formula & symmetry & case & functional & remark & V/N [Å3/atom] & experiment \\
\hline
Al1 B1 In2 N4 & P3m1, trigonal & - & PBEsol & - & 12 & - \\
Al2 Cu1 Ti1 & Imm2, orthorhombic & - & PET-OMat-S (machine-learned potential) & - & 15 & - \\
Cd1 Pb1 S2 & P4/mmm, tetragonal & 4 GPa & PET-MAD-S 1.6 (machine-learned potential) & - & 22 & - \\
Co1 Ni1 Sb6 & C2/m, monoclinic & (001) in-plane biaxial strain of +1% & PBE & - & 24 & - \\
Zr4CAs4 & I4/mmm & - & PBEsol & - & 26 & - \\
WMo7N8 & P3m1 & +0.5% biaxial strain in the (0001) plane & PBEsol & - & 10 & - \\
Mo3 N7 W4 & P$\bar{6}$m2, hexagonal & (11$\bar{2}$0) in-plane biaxial strain of -2.4% & PBEsol & - & 10 & - \\
ordered Mg$_{0.5}$Cd$_{0.5}$Se & P3m1, trigonal & - & PBE & - & 28 & - \\
ordered Sn$_{0.5}$Si$_{0.5}$O$_2$ & P2$_1$, monoclinic & (100) in-plane biaxial strain of +0.8% & PBE & - & 18 & - \\
Ge1 Pt1 Si1 Ti1 & Pmc2$_1$, orthorhombic & (001) in-plane biaxial strain of +4.5% & PBE & - & 17 & - \\
CuIn2GeO6 & P-6m2 & - & PBEsol & - & 12 & - \\
trigonal K$_3$NaSe$_2$O$_8$ & - & - & r2SCAN & - & 16 & volume = 16.29 Å³/atom (diffraction) \\
Al1 Nb1 O4 & P$\bar{4}$m2, tetragonal & 8 GPa & PBE & - & 10 & - \\
Bi1 Na1 P2 Se6 & P2$_1$, monoclinic & (001) in-plane biaxial strain of -0.5% & PBE & - & 27 & - \\
O3 Se1 Zn1 & Pbca, orthorhombic & uniaxial [100] strain of +2.25% & PET-OMat-S (machine-learned potential) & - & 15 & unstrained O3 Se1 Zn1 (Pbca): volume = 13.40 Å³/atom (diffraction) \\
O6 Pb2 Sn1 Ti1 & I4mm, tetragonal & (001) in-plane biaxial strain of -1% & MACE-MPA-0 (machine-learned potential) & doubtful: it relaxed to a cell whose proportions differ from the given one's by over 8% & 15 & - \\
rock-salt AgCl & Fm-3m & - & RPBE & - & 24 & volume = 21.33 Å³/atom (diffraction) \\
TaAlW5Mo & R3m & - & PBEsol & - & 16 & - \\
SnGeSi & C2/m & +1% biaxial strain in the (001) plane & GFN1-xTB (tight binding) & - & 26 & - \\
ordered Sn$_{0.125}$Si$_{0.875}$ & R3, rhombohedral & - & PBEsol & - & 19 & - \\
Au7 Rb4 Sn2 & R$\bar{3}$m, rhombohedral & (11$\bar{2}$0) in-plane biaxial strain of +1.5% & PET-OMAD-S (machine-learned potential) & - & 30 & unstrained Au7 Rb4 Sn2 (R-3m): volume = 29.88 Å³/atom (diffraction) \\
β-GaSe & - & (0001) in-plane biaxial strain of -2.4% & CHGNet 0.3.0+D3(BJ) (machine-learned potential) & - & 23 & unstrained GaSe (P63/mmc): volume = 24.13 Å³/atom (diffraction) \\
Hg1 S2 Se2 Zn3 & Cm, monoclinic & - & PBE & - & 23 & - \\
LaIr3Ge2 & P6/mmm & +3% uniaxial strain along [1-100] & MACE-MPA-0 (machine-learned potential) & - & 18 & - \\